hexagonal zinc telluride (P63mc) by revPBE+D3(BJ) -> E_f -0.32 eV atom⁻¹; vs experiment: ZnTe (zincblende, F-43m): formation enthalpy -120.5 kJ/mol, or -0.6244 eV/atom (298 K)
tetragonal SnGeSeTe (P4mm) by SevenNet-l3i5 (machine-learned potential) -> E_f -0.26 eV atom⁻¹
SnAsBr (P3m1) by LDA (remark: doubtful: it includes the strain energy of another functional's geometry) -> E_f -0.29 eV atom⁻¹
trigonal platinum diphosphide (PtP2) (P-3m1) by PET-MAD-S 1.6 (machine-learned potential) (remark: doubtful: it includes the strain energy of another functional's geometry) -> E_f -0.18 eV atom⁻¹
Ga2NP (P3m1) by PBEsol -> E_f -0.24 eV atom⁻¹
tetragonal AuIn3 (I4/mmm) by MACE-MPA-0 (machine-learned potential) -> E_f -0.03 eV atom⁻¹
orthorhombic Ga2Al3AsSb4 (Imm2) by rSCAN (remark: doubtful: it includes the strain energy of another functional's geometry) -> E_f -0.29 eV atom⁻¹
Nb3Mo3PtAl (R3) by PBEsol -> E_f -0.26 eV atom⁻¹
monoclinic CuP2VSe6 (C2) by rev-vdW-DF2 -> E_f -0.22 eV atom⁻¹
TaNb5N6 (Imm2) by SevenNet-0 (machine-learned potential) -> E_f -1.00 eV atom⁻¹
tetragonal Ti2CdSi (I4/mmm) by PBE (remark: doubtful: it includes the strain energy of another functional's geometry) -> E_f -0.22 eV atom⁻¹
trigonal NbWSTe3 (P3m1) by PET-OMat-S (machine-learned potential) (remark: doubtful: it includes the strain energy of another functional's geometry) -> E_f -0.36 eV atom⁻¹
CaC2-type barium dioxide by SevenNet-0+D3(BJ) (machine-learned potential) -> E_f -2.02 eV atom⁻¹; vs experiment: formation enthalpy -629.7 kJ/mol (298 K)
cubic KSbP2 (Fd-3m) by PBEsol -> E_f 0.67 eV atom⁻¹
cubic cadmium dichloride (CdCl2) (Fm-3m) by PBE+D3(BJ) -> E_f -0.99 eV atom⁻¹; vs experiment: CdCl2 (C19, R-3m): formation enthalpy -389 kJ/mol, or -1.34 eV/atom (298 K)
trigonal strontium zinc niobate (Sr3ZnNb2O9) (P-3m1) by PBE -> E_f -2.71 eV atom⁻¹
rhombohedral EuSrNF (R3m) by PBEsol -> E_f -2.02 eV atom⁻¹
rhombohedral Ag2HfWS6 (R3) by r2SCAN (remark: doubtful: it includes the strain energy of another functional's geometry) -> E_f -0.64 eV atom⁻¹
cubic PtTaRu2 (Fm-3m) by PBE -> E_f -0.06 eV atom⁻¹
rhombohedral PbSiAs2 (R3m) by r²SCAN+rVV10 (remark: doubtful: it includes the strain energy of another functional's geometry) -> E_f 0.06 eV atom⁻¹
VW2Ge3Si3 (I4mm) by r2SCAN -> E_f -0.12 eV atom⁻¹
tetragonal InGaSb2 (P4/mmm) by PW91 -> E_f 0.11 eV atom⁻¹
hexagonal La4MgOS6 (P63mc) by PBE -> E_f -2.27 eV atom⁻¹
Au2S (Pn-3m) by PBE -> E_f -0.09 eV atom⁻¹
tetragonal MnCo2Pd (P4mm) by PBE -> E_f 0.01 eV atom⁻¹
tetragonal Sr2RuSnO6 (I4/m) by r2SCAN (remark: doubtful: it includes the strain energy of another functional's geometry) -> E_f -2.22 eV atom⁻¹
cubic sodium metaniobate by r2SCAN -> E_f -2.71 eV atom⁻¹; vs experiment: NaNbO3 (orthorhombic perovskite, Pbcm): formation enthalpy -1299 kJ/mol (powder, 298 K, oxide melt solution calorimetry with thermochemical cycle)
rhombohedral Al5P2As2Sb (R3m) by PET-OMAD-S (machine-learned potential) -> E_f -0.39 eV atom⁻¹
rhombohedral Zr2Hf3 (R-3m) by PBEsol -> E_f 0.13 eV atom⁻¹
orthorhombic ZrNbHf2Si4 (Pmmm) by PBE (remark: doubtful: it includes the strain energy of another functional's geometry) -> E_f -0.45 eV atom⁻¹
tetragonal BaSrZrSnO6 (I-4) by PBE -> E_f -2.78 eV atom⁻¹
hexagonal InFeO3 (P63/mmc) by PBE -> E_f -1.35 eV atom⁻¹